DFT results

Task: estimate the r²SCAN+rVV10 result for Na2IrNi in R3m.
Answer: magnetic moment per atom 0.33 μB/atom

Task: estimate the WC result for the barium copper gold fluoride BaCuAuF6 in C2, No. 5.
Answer: magnetic moment per atom 0.00 μB/atom

Task: estimate the hybrid DFT (HSE06) result for TiCoIrAl in Pmmm (on the lattice of TiCoNiAl).
Answer: magnetic moment per atom 0.25 μB/atom

Task: estimate the LAK result for L21 MnRh2Al.
Answer: magnetic moment per atom 1.13 μB/atom

Task: estimate the TPSS result for the Mn-Co-Zn compound Mn2CoZn in P4mm, No. 99.
Answer: magnetic moment per atom 1.83 μB/atom

Task: estimate the AM05 result for the Co-Fe compound CoFe4 in C2/m, No. 12 (remark: doubtful).
Answer: magnetic moment per atom 0.50 μB/atom

Q: What does DFT (PBEsol) give for the Ir-Co-Ni compound Ir2CoNi in C2/m, No. 12 (uniaxial strain ∥ [100]: +1.5%)?
A: The magnetic moment per atom is 0.59 μB/atom.

Task: estimate the rev-vdW-DF2 result for the Mn-Fe-Co compound MnFe2Co in R-3m, No. 166.
Answer: magnetic moment per atom 2.32 μB/atom

Q: What does DFT (r2SCAN) give for the sodium cobalt tin oxide Na2CoSnO4 in P2/m, No. 10?
A: The magnetic moment per atom is 0.38 μB/atom.

Experiment gives As2 Cu1 O4 (P42/mbc) a net moment of 0.15 μB/atom (at 1.85 K, by SQUID magnetometry, on randomly oriented crystals).
Task: estimate the hybrid DFT (HSE06) result for As2 Cu1 O4 in P4/ncc, No. 130 (remark: not the ground state).
Answer: magnetic moment per atom 0.14 μB/atom

Task: estimate the r²SCAN+rVV10 result for D019 WCo3 (uniaxial strain ∥ [0001]: -3%).
Answer: magnetic moment per atom 0.27 μB/atom

Measurements on unstrained MnB2 (AlB2 type, P6/mmm) find a saturation moment per atom of 0.0833 μB (bulk magnetic measurements).
Task: estimate the hybrid DFT (HSE06) result for AlB2-type MnB2 (under uniaxial strain of +1.5% in the [1-100] direction, other dimensions fixed).
Answer: magnetic moment per atom 0.00 μB/atom